1. Ag1 Ba1 Ga1 Mg1 (#160), uniaxially strained by +3.6% along [0001], zero transverse strain: DFT (r2SCAN) mean distance to the closest neighbouring atom 2.923 Å, minimum distance from Ag to its nearest neighbors 2.755 Å, maximum first-shell Ag–neighbour separation r_max 2.880 Å
2. ordered In0.25Al0.75Sb0.25As0.75 (#156), (0001) biaxial strain, ε = -2%: hybrid DFT (HSE06) calculated direct gap Eg,dir 1.230 eV, energy difference ΔE with respect to the unstrained lattice 9.687 meV/atom, ⟨σ∥⟩ (tension positive) -3.083 GPa
3. As1 Bi5 Ga6 (#146): optB88-vdW density of states within about 0.4 eV of the Fermi energy 0.094 states/eV per atom
4. β-tellurium dioxide (#61), -4.5% (001) biaxial strain, out-of-plane dimension fixed: RS-DDH calculated direct gap Eg,dir 3.501 eV [observed: unstrained TeO2 (Pbca): optical gap = 3.7 eV (optical absorption)]
5. Co1 Ga2 Hf1 (#63): PET-OMat-S (machine-learned potential) average volume per atom 15 Å³/atom [observed: Co1 Ga2 Hf1 (I4mm): volume = 15.17 Å³/atom (diffraction)]
6. T′-lanthanum cuprate, +1.6% (100) biaxial strain, out-of-plane dimension fixed: DFT-PBEsol density of states within about 0.2 eV of the Fermi energy 0.120 states/eV per atom, energy difference ΔE with respect to the unstrained lattice 5.836 meV/atom, ⟨σ∥⟩ (tension positive) 4.454 GPa
7. Ca2 O1 Po1 (#129): PET-MAD-S 1.6 (machine-learned potential) compression modulus 54 GPa
8. Ga2 Lu1 (#191): hybrid DFT (HSE06) density of states within about 0.2 eV of the Fermi energy 0.329 states/eV per atom, Fermi-surface average of vF 7.839 10⁵ m/s, Hill shear modulus 56.54 GPa, aggregate Young's modulus Y (VRH) 138.1 GPa, stiffness matrix element C11 163.5 GPa, stiffness matrix element C12 37.09 GPa